According to r2SCAN+rVV10, Pb3CaBr8 [R-3m, #166] has a volume of 34.4 Å³/atom.

At the r2SCAN+rVV10 level, ScSrSbTe [P4/mmm, #123] shows a net magnetic moment μ of 0.00 μ_B/atom.

At the DFT-PBE level, Fe3Ge [Fm-3m, #225] shows a net magnetic moment μ of 1.36 μ_B/atom. As measured, it has a saturation moment per atom of 1.323 μB (saturation magnetisation).

According to r2SCAN+rVV10, Mn4Se3S [P-6m2, #187] has a net magnetic moment μ of 0.00 μ_B/atom.

According to linear response in PBEsol, In5RhLa [P4/mmm, #123] has an electron-phonon coupling constant of 0.24.

According to DFT-r2SCAN, Nb3Se4 [P63/m, #176] has a volume of 22.0 Å³/atom. Measurements on it find a volume of 21.48 Å³/atom (diffraction).

According to r2SCAN+rVV10, NaAuTe [Cmme] has a static dielectric constant ε0 of 10.8.

At the r2SCAN with the coupling to phonons level, antiperovskite PbLa3C shows an electronic specific heat coefficient γ calculated with r2SCAN of 10.16 mJ/(mol K²).

At the DFT-r2SCAN level, ZnPd2Lu [Fm-3m, #225] shows a solar absorption efficiency of a flat surface of 28 %, a Q_LSP (−ε′/ε″) at 633 nm of 0.75, a reflectance R at λ = 633 nm of 57 %, a visible light transmission (VLT) at 10 nm film thickness of 50 %, a polarization contrast in reflectance at 633 nm of 0 points and a ⟨ε2^inter⟩ (λ = 800–2500 nm) of 11.5.

According to r2SCAN+rVV10, Th2CrN3 [Immm, #71] has a maximum on-site magnetic moment of 2.19 μB, a magnetization of 0.00 T, an absolute DOS spin polarization at EF of 0.0 % and an energy of the lowest non-ferromagnetic order relative to the ferromagnetic state of -274 meV per magnetic atom.

According to DFT-HSE06, Ti2LiN3 [Immm, #71] has a calculated lowest direct bandgap of 1.79 eV.

At the anisotropic Eliashberg theory in PBEsol level, MgLa4 [I4/m, #87] shows an anisotropic Eliashberg Tc of 7.2 K.